Compound, Symmetry, Case, Theory, Remark, Result, experimental value
ordered Mg0.25Cd0.5Hg0.25Se, "I-42m, tetragonal", -2.4% biaxial strain in the (001) plane, PBEsol, -, E_strain 4.350 meV/atom; mean in-plane normal stress in the tension-positive convention -1.063 GPa, -
CaLa2Ga3, "P4/mmm, tetragonal", -, HSE06, -, V/N 26 Å3/atom, -
GeC, "R-3m, rhombohedral", -1% biaxial strain in the (0001) plane, SCAN+rVV10, -, E_strain 3.637 meV/atom; mean in-plane normal stress in the tension-positive convention -5.040 GPa, -
Ti3PtZn2, "P4mm, tetragonal", -, r2SCAN, -, V/N 16 Å3/atom, -
ordered In0.5Al0.25Ga0.25P0.75As0.25, "Cm, monoclinic", -, MACE-MPA-0+D3(BJ) (machine-learned potential), -, V/N 24 Å3/atom, -
MgGa2PbN4, "I-42m, tetragonal", -, PBEsol, -, directionally averaged hole effective mass (harmonic mean) 0.222 m0; Hill shear modulus 69.38 GPa; modulus of elasticity (Hill average) 179.2 GPa; elastic stiffness c11 188.8 GPa; elastic stiffness c12 119.2 GPa, -
GdOH, "P4/nmm, tetragonal", -, HSE06, doubtful, directionally averaged hole effective mass (harmonic mean) 1.208 m0, -
TiNbAl6, "P4/mmm, tetragonal", -, r2SCAN, -, V/N 16 Å3/atom, -
ZrRuZn, "P-62m, hexagonal", -, SCAN+rVV10, -, V/N 16 Å3/atom, -
PtPd2Cu, P4/mmm, -, PBEsol, -, lowest zone-centre optic mode frequency (negative when imaginary) 135.8 cm^-1; basal-plane ρ_e-ph at room temperature 6.251 μΩ·cm; phonon-limited resistivity along the c axis at room temperature 5.517 μΩ·cm; electron-phonon coupling constant λ 0.297; electron mean free path at room temperature 14.26 nm, -
NaLaLiInCl6, "R3, rhombohedral", -, vdW-DF-cx, -, V/N 28 Å3/atom, -
ordered Ca2SiSe0.5S3.5, "Pm, monoclinic", -, r2SCAN, -, ε_∞ (isotropic average) 4.736; zero-frequency electronic refractive index (directional average) 2.176, -
In2O3, "C2/m, monoclinic", "+3% uniaxial strain along [100], other dimensions held", SCAN+rVV10, -, "calculated direct gap E_g,dir 1.130 eV", "unstrained In2O3 (cubic bixbyite, Ia-3): optical gap 3.75 eV"
ScAl2N3, "Imm2, orthorhombic", -, HSE06, -, calculated band gap E_g 3.8 eV, -
Cs2BaSn2Te4, "C2/m, monoclinic", -, r2SCAN, -, lowest zone-centre optic mode frequency (negative when imaginary) 33.39 cm^-1, -
InAlTe3, "Cc, monoclinic", -, PET-MAD-S 1.6 (machine-learned potential), -, lowest zone-centre optic mode frequency (negative when imaginary) 39.30 cm^-1, -
Ta2Pb, "I4/mmm, tetragonal", -2.4% biaxial strain in the (110) plane, MACE-MPA-0 (machine-learned potential), -, E_strain 26.23 meV/atom; mean in-plane normal stress in the tension-positive convention -9.825 GPa, -
FeB, "Cmcm, orthorhombic", +6.75% shear strain between [100] and [001], BEEF-vdW, -, lowest zone-centre optic mode frequency (negative when imaginary) 218.8 cm^-1, -
ZnO, P42/mnm, -, DD-PBE0, -, calculated band gap E_g 2.6 eV, "ZnO (phase not stated): band gap 3.4 eV (intrinsic, undoped)"
Cs4RbAgO2Te, P4/mmm, -, PBEsol, -, Hill shear modulus 7.87 GPa; modulus of elasticity (Hill average) 20.85 GPa; elastic stiffness c11 34.67 GPa; elastic stiffness c12 8.74 GPa; elastic stiffness c13 13.06 GPa; elastic stiffness c33 40.41 GPa, -
Sc3HfZr2Ru6, "Immm, orthorhombic", -, HSE06, -, electronic density of states near the Fermi level (within about 0.4 eV) 0.363 states/eV per atom; enthalpy of mixing ΔH_mix from the Fm-3m end members ScZrRu2 and ScHfRu2 -0.158 meV/atom, -
BaAgSi2P3, "P2_1/m, monoclinic", on the lattice of BaCuSi2P3, HSEsol, -, calculated band gap E_g 1.4 eV, -
double perovskite Ba2ScTaO6, "Fm-3m, cubic", -, r2SCAN+D3(BJ)-ATM, -, calculated band gap E_g 3.6 eV, "band gap 4.66 eV (powder, diffuse reflectance)"
ordered In0.75Ga0.25Se0.5S0.5, "R3m, rhombohedral", -1% biaxial strain in the (0001) plane, r2SCAN+D3(BJ)-ATM, -, E_strain 1.704 meV/atom; mean in-plane normal stress in the tension-positive convention -1.043 GPa, -
ordered Ge0.5Sn0.5S1.5Te0.5, "P3m1, trigonal", -, rVV10, without LO-TO splitting, maximum zone-center phonon frequency (no LO-TO splitting) 314 cm^-1, -
RbNaO, "F-43m, cubic", -, LDA, without LO-TO splitting, maximum zone-center phonon frequency (no LO-TO splitting) 248 cm^-1, -
BaCa2Sb2, "P-3m1, trigonal", -, ωB97X, -, calculated band gap E_g 5.7 eV, -
ZnTeO4, "P2/c, monoclinic", "+3.6% biaxial strain in the (010) plane, other dimensions held", PBEsol, -, E_strain 29.04 meV/atom; mean in-plane normal stress in the tension-positive convention 10.49 GPa, -
BaLa2Pt, "R3m, rhombohedral", -, r2SCAN, without LO-TO splitting, maximum zone-center phonon frequency (no LO-TO splitting) 122 cm^-1, -
ordered Mg0.25Zn0.75Te, "P-43m, cubic", -1.5% biaxial strain in the (110) plane, MACE-MPA-0+D3(BJ) (machine-learned potential), -, V/N 29 Å3/atom, -
PbSi8C, "R3m, rhombohedral", -, PET-OMat-S (machine-learned potential), -, V/N 20 Å3/atom, -
FeCoNi2, "P4/mmm, tetragonal", "+2% biaxial strain in the (001) plane, other dimensions held", PBEsol, -, electronic density of states near the Fermi level (within about 0.2 eV) 0.807 states/eV per atom; ⟨v_F⟩ 3.175 10⁵ m/s; electron spin polarization in an energy window around E_F -60.40 %; maximum site-projected spin moment 2.784 μ_B; E_strain 12.80 meV/atom; mean in-plane normal stress in the tension-positive convention 8.877 GPa, -